DFT results

compound, space group, case, functional, remark, result, experiment
GaInBN₃, "P3m1, trigonal", -, MACE-MPA-0 (machine-learned potential), -, elastic stiffness constant C11 -369.8 GPa; elastic stiffness constant C12 726.9 GPa; elastic stiffness constant C13 87.91 GPa; elastic stiffness constant C33 389.1 GPa; elastic stiffness constant C44 35.92 GPa, -
KLiTa₂O₆, "R3, rhombohedral", -, MACE-MPA-0 (machine-learned potential), -, elastic stiffness constant C11 151.5 GPa; elastic stiffness constant C12 9.11 GPa; elastic stiffness constant C13 33.10 GPa; elastic stiffness constant C33 199.5 GPa; elastic stiffness constant C44 -41.07 GPa, -
MgZnSe2, R-3m, -, PET-OMat-S (machine-learned potential), doubtful: the cell is unstable against strain in DFT, elastic stiffness constant C11 94.34 GPa; elastic stiffness constant C12 51.40 GPa; elastic stiffness constant C13 34.19 GPa; elastic stiffness constant C33 105.8 GPa; elastic stiffness constant C44 7.99 GPa, -
TaGe, "F-43m, cubic", -, PET-OMAD-S (machine-learned potential), -, elastic stiffness constant C11 114.2 GPa; elastic stiffness constant C12 93.52 GPa; elastic stiffness constant C44 0.21 GPa, -
LaAuO₂, "R-3m, rhombohedral", at p = 10 GPa, SevenNet-l3i5 (machine-learned potential), -, elastic stiffness constant C11 170.8 GPa; elastic stiffness constant C12 101.8 GPa; elastic stiffness constant C13 125.5 GPa; elastic stiffness constant C33 236.8 GPa; elastic stiffness constant C44 -7.22 GPa, -
ZrSiO₄ (zirconium silicate), "F-43m, cubic", using the TiSiO₄ cell parameters, PET-MAD-S 1.6 (machine-learned potential), -, elastic stiffness constant C11 198.4 GPa; elastic stiffness constant C12 205.3 GPa; elastic stiffness constant C44 -4.45 GPa, -
TiGe, "F-43m, cubic", -, PET-MAD-S 1.6 (machine-learned potential), doubtful: the cell is unstable against strain in DFT, elastic stiffness constant C11 51.06 GPa; elastic stiffness constant C12 69.34 GPa; elastic stiffness constant C44 -14.77 GPa, -
Na2O, Pn-3m, -, LDA+U, -, elastic stiffness constant C11 30.35 GPa; elastic stiffness constant C12 36.77 GPa; elastic stiffness constant C44 14.68 GPa, -
AlYSc₂O₆, "R32, rhombohedral", -, SevenNet-l3i5+D3(BJ) (machine-learned potential), -, elastic stiffness constant C11 270.0 GPa; elastic stiffness constant C12 173.5 GPa; elastic stiffness constant C13 75.59 GPa; elastic stiffness constant C33 180.5 GPa; elastic stiffness constant C44 -34.07 GPa, -
Mg₃PSb, "P3m1, trigonal", -, GGA-PBEsol, -, elastic stiffness constant C11 80.96 GPa; elastic stiffness constant C12 55.06 GPa; elastic stiffness constant C13 27.74 GPa; elastic stiffness constant C33 86.80 GPa; elastic stiffness constant C44 18.69 GPa, -
fcc platinum, -, -, GFN1-xTB (tight binding), -, elastic stiffness constant C11 198.9 GPa; elastic stiffness constant C12 189.3 GPa; elastic stiffness constant C44 -15.66 GPa, "C11 348.7 GPa (single crystal, 300 K, inelastic X-ray scattering), C12 251 GPa (fcc), C44 76.5 GPa (single crystal, 300 K)"
LiIn₂Sn, "Fm-3m, cubic", -, r²SCAN, doubtful: the cell is unstable against strain in DFT, elastic stiffness constant C11 20.18 GPa; elastic stiffness constant C12 45.91 GPa; elastic stiffness constant C44 -3.12 GPa, -
cuprite (cuprous oxide), -, -, GGA-PBEsol, doubtful, "elastic stiffness constant C11 139.9 GPa; elastic stiffness constant C12 125.0 GPa; Poisson's ratio (Voigt–Reuss–Hill average) 0.478; longitudinal acoustic velocity (polycrystalline average) 4.683 km/s; speed of sound (shear waves, polycrystal) 0.951 km/s; Debye temperature from elastic constants 138.9 K", "C11 126.1 GPa (cuprite, 293 K), C12 108.6 GPa (cuprite, 293 K), Poisson's ratio 0.455 (Cu2O type, Hill average from single-crystal elastic constants, ultrasonic pulse), longitudinal speed of sound 4.5 km/s (single crystal), Debye temperature 188 K (cuprite, 298 K)"
CuAl, "Pm-3m, cubic", -, PET-OMAD-S (machine-learned potential), -, elastic stiffness constant C11 112.1 GPa; elastic stiffness constant C12 123.4 GPa; elastic stiffness constant C44 61.64 GPa, -
CuNbP₂, "R-3m, rhombohedral", -, PET-MAD-S 1.6 (machine-learned potential), doubtful: it relaxed to a cell whose proportions differ from the given one's by over 8%, elastic stiffness constant C11 165.4 GPa; elastic stiffness constant C12 83.48 GPa; elastic stiffness constant C13 118.6 GPa; elastic stiffness constant C33 169.6 GPa; elastic stiffness constant C44 -11.34 GPa, -
Sn₂CdSeTe₂, "P3m1, trigonal", using the Sn₂GeSeTe₂ cell parameters, GGA-PBE, -, elastic stiffness constant C11 50.78 GPa; elastic stiffness constant C12 29.72 GPa; elastic stiffness constant C13 8.62 GPa; elastic stiffness constant C33 14.97 GPa; elastic stiffness constant C44 -12.26 GPa, -
ReAg, "Pm-3m, cubic", -, PET-OMat-S (machine-learned potential), doubtful: the cell is unstable against strain in DFT, elastic stiffness constant C11 153.9 GPa; elastic stiffness constant C12 242.9 GPa; elastic stiffness constant C44 169.9 GPa, -
PbZnTe₂, "P-4m2, tetragonal", -, PBEsol+U, doubtful: the cell is unstable against strain in DFT, elastic stiffness constant C11 46.77 GPa; elastic stiffness constant C12 21.35 GPa; elastic stiffness constant C13 34.37 GPa; elastic stiffness constant C33 62.18 GPa; elastic stiffness constant C44 -17.65 GPa, -
HfNbO4, P-4m2, -, MACE-MPA-0 (machine-learned potential), -, elastic stiffness constant C11 354.8 GPa; elastic stiffness constant C12 249.4 GPa; elastic stiffness constant C13 90.13 GPa; elastic stiffness constant C33 287.2 GPa; elastic stiffness constant C44 -53.14 GPa, -
In₂O (indium suboxide), "Pn-3m, cubic", -, PET-OMAD-S (machine-learned potential), -, elastic stiffness constant C11 75.57 GPa; elastic stiffness constant C12 48.73 GPa; elastic stiffness constant C44 -27.31 GPa, -
Cu4PtNi2Al, R-3m, -, EAM (force field), -, elastic stiffness constant C11 200.9 GPa; elastic stiffness constant C12 84.96 GPa; elastic stiffness constant C13 51.26 GPa; elastic stiffness constant C33 216.3 GPa; elastic stiffness constant C44 30.62 GPa, -
fcc niobium, -, -, PET-OMat-S (machine-learned potential), doubtful: the cell is unstable against strain in DFT, elastic stiffness constant C11 0.59 GPa; elastic stiffness constant C12 223.7 GPa; elastic stiffness constant C44 -42.16 GPa, -
Na₂NbNO₆, "R32, rhombohedral", -, MACE-MPA-0+D3(BJ) (machine-learned potential), -, elastic stiffness constant C11 5.50 GPa; elastic stiffness constant C12 80.53 GPa; elastic stiffness constant C13 21.33 GPa; elastic stiffness constant C33 54.97 GPa; elastic stiffness constant C44 -71.72 GPa, -
fcc Fe, Fm-3m, -, GGA-PBE, not the ground state; doubtful, elastic stiffness constant C11 328.9 GPa; elastic stiffness constant C12 143.1 GPa; Poisson's ratio (Voigt–Reuss–Hill average) 0.226; longitudinal acoustic velocity (polycrystalline average) 6.657 km/s, "C11 154 GPa (γ (fcc), single crystal, 1428 K, adiabatic, approximate), C12 122 GPa (γ (fcc), single crystal, 1428 K, adiabatic, approximate); Fe (Im-3m): Poisson's ratio 0.293 (293 K), longitudinal speed of sound 5920 m/s, or 5.92 km/s (acoustic wave velocities)"